Simulation summary

## ZrSi<sub>5</sub>N<sub>8</sub> [I-4]
GGA-PBEsol results
remark: doubtful: it includes the strain energy of another functional's geometry
formation energy: -1.28 eV per atom

## CsCl-type PdCu
GGA-PBE results
mean Fermi velocity: 3.717 10⁵ m/s

## HfMoSi<sub>2</sub> [Pmm2]
GGA-PBEsol results
remark: without LO-TO splitting
highest zone-center phonon frequency: 398 cm⁻¹

## ZrTiV2O8 [Imm2]
DFT-LDA results
density: 4.957 g/cm³
mean distance to the nearest neighbour: 1.883 Å
lattice constant a: 6.422 Å
lattice constant b: 6.507 Å
lattice constant c: 5.916 Å
mean distance from the Zr site to its 6 nearest neighbours: 2.055 Å

## Ni<sub>2</sub>Ga [P6<sub>3</sub>/mmc]
GGA-PBE results
remark: doubtful: it includes the strain energy of another functional's geometry
formation energy: -0.29 eV per atom

## HfZrSiGeO8 [I-4m2]
GGA-PBE results
remark: doubtful: it includes the strain energy of another functional's geometry
formation energy: -2.83 eV per atom

## ordered Li<sub>3</sub>Cd<sub>0.5</sub>Zn<sub>0.5</sub> [R-3m], under biaxial strain of -1.2% in the (0001) plane
GGA-PBEsol results
lattice constant a: 4.503 Å
lattice constant c: 22.50 Å
density: 2.767 g/cm³
mean distance to the nearest neighbour: 2.736 Å
shortest distance from Li to its first shell of neighbours: 2.723 Å
longest distance from Li to its first shell of neighbours: 3.230 Å

## monoclinic HfO2 [P21/c]
SevenNet-0 (machine-learned potential) results
formation energy: -3.59 eV per atom
experiment: formation enthalpy -1145 kJ/mol (monoclinic)

## cubic CsGeCl3 [Pm-3m]
r²SCAN results
elastic constant C44: 13.28 GPa
Poisson's ratio (Hill average): 0.266
longitudinal speed of sound in a polycrystal: 3.893 km/s
transverse speed of sound in a polycrystal: 2.197 km/s
elastic Debye temperature: 236.3 K

## bismuth tellurochloride (BiTeCl) [P6<sub>3</sub>mc], under biaxial strain of +4.5% in the (0001) plane
PBE+D3(BJ) results
calculated band gap: 0.92 eV
experiment: unstrained BiTeCl (polar hexagonal layered, P63mc): band gap 0.7 eV (optical spectroscopy)

## Ge<sub>5</sub>Si<sub>7</sub> [Cm]
GGA-PBEsol results
remark: doubtful
mean electron effective mass: 0.26 electron masses

## magnesium oxide (MgO) [Fm-3m], biaxially strained by +1.6% in the (111) plane, cell otherwise fixed
GW (G₀W₀@PBE) results
calculated band gap: 6.44 eV
experiment: unstrained MgO (rocksalt, Fm-3m): band gap 7.5 eV (direct)

## Mo<sub>3</sub>Se<sub>4</sub>Te<sub>2</sub>, 2D slab
PET-MAD-S 1.6 (machine-learned potential) results
remark: doubtful: it includes the strain energy of another functional's geometry
formation energy: -0.34 eV per atom

## RuCoNiSi<sub>6</sub> [P3m1], ε = +2% along [11-20], all other strain components zero
PET-OMat-S (machine-learned potential) results
energy relative to the unstrained cell: 3.245 meV/atom
uniaxial stress, positive in tension: 3.847 GPa

## ordered Mg<sub>0.75</sub>Zn<sub>0.25</sub>O [Cmmm]
GGA-PBE results
remark: without LO-TO splitting
highest zone-center phonon frequency: 546 cm⁻¹

## SnCd<sub>2</sub>F<sub>6</sub> [Cmmm]
r2SCAN0 results
calculated band gap: 4.44 eV

## MnAl<sub>6</sub> [Cmcm], under biaxial strain of +1.5% in the (001) plane
GGA-PBE results
density of states within about 0.4 eV of the Fermi level: 0.349 states/eV per atom
energy relative to the unstrained cell: 4.379 meV/atom
mean in-plane stress, positive in tension: 2.958 GPa

## InB<sub>4</sub>AlN<sub>6</sub> [P3m1]
GGA-PBEsol results
density: 4.658 g/cm³
mean distance to the nearest neighbour: 1.628 Å
lattice constant a: 2.787 Å
lattice constant c: 14.26 Å
mean distance from the B site to its 4 nearest neighbours: 1.654 Å

## TiCr3O6 [R3], +1.5% shear strain between [1-100] and [0001]
GGA-PBE results
density of states within about 0.2 eV of the Fermi level: 0.408 states/eV per atom
spin polarisation near the Fermi level: -97.10 %
largest spin moment on one atom: 2.362 μB
energy relative to the unstrained cell: 0.656 meV/atom
shear stress: 1.484 GPa

## PtAu [P-6m2]
revPBE results
volume: 17.1 Å³ per atom

## K<sub>3</sub>RbNa<sub>4</sub>Te<sub>4</sub> [P-43m]
GGA-PBEsol results
volume: 38.9 Å³ per atom

## MoTiNa2O6 [P4/mmm, no. 123]
MACE-MPA-0 (machine-learned potential) results
lowest optical phonon at the zone centre (negative if imaginary): -214.5 cm⁻¹

## ScHfIr<sub>4</sub> [F-43m]
GGA-PBE results
density of states within about 0.2 eV of the Fermi level: 0.689 states/eV per atom

## TiSn<sub>3</sub>Se<sub>8</sub> [P-3m1]
r2SCAN+rVV10 results
remark: doubtful: it includes the strain energy of another functional's geometry
formation energy: -0.64 eV per atom

## γ-Si3N4 [Fd-3m]
SevenNet-l3i5 (machine-learned potential) results
formation energy: -0.99 eV per atom
experiment: formation enthalpy -776 kJ/mol (powder, oxide melt drop solution calorimetry)

## HfNb<sub>3</sub>O<sub>8</sub> [Immm]
GGA-PBE results
formation energy: -2.72 eV per atom

## CdZnSSe [P3m1]
PBE0 results
calculated band gap: 2.05 eV
experiment: Cd0.5Zn0.5S0.5Se0.5 (wurtzite, P63mc): band gap 2.43 eV (film, 300 K, optical transmission)

## W<sub>3</sub>PtS<sub>2</sub>Se<sub>6</sub> [P3m1]
PBE+D3(BJ) results
elastic constant C33: 61.58 GPa
elastic constant C44: 20.02 GPa
Poisson's ratio (Hill average): 0.214

## TlCu2TaS4 [Ama2], +1.2% biaxial strain in the (001) plane
GGA-PBEsol results
volume: 22.9 Å³ per atom
experiment: unstrained TlCu2TaS4 (Ama2): volume 23.07 Å³/atom (diffraction)

## Fe<sub>4</sub>Co [Fmmm]
DFT-LDA results
net magnetic moment: 2.14 μB per atom

## zirconium nitride (ZrN) [P6<sub>3</sub>/mmc], starting from the NiAs-type structure
GGA-PBE results
density of states within about 0.4 eV of the Fermi level: 0.367 states/eV per atom

## titanium dioxide-II [Pbcn]
DFT-LDA results
calculated band gap: 2.62 eV
experiment: TiO2 (Pbcn): band gap 3.18 eV (powder, nanostructure, valence-loss EELS and UV-VIS diffuse reflectance)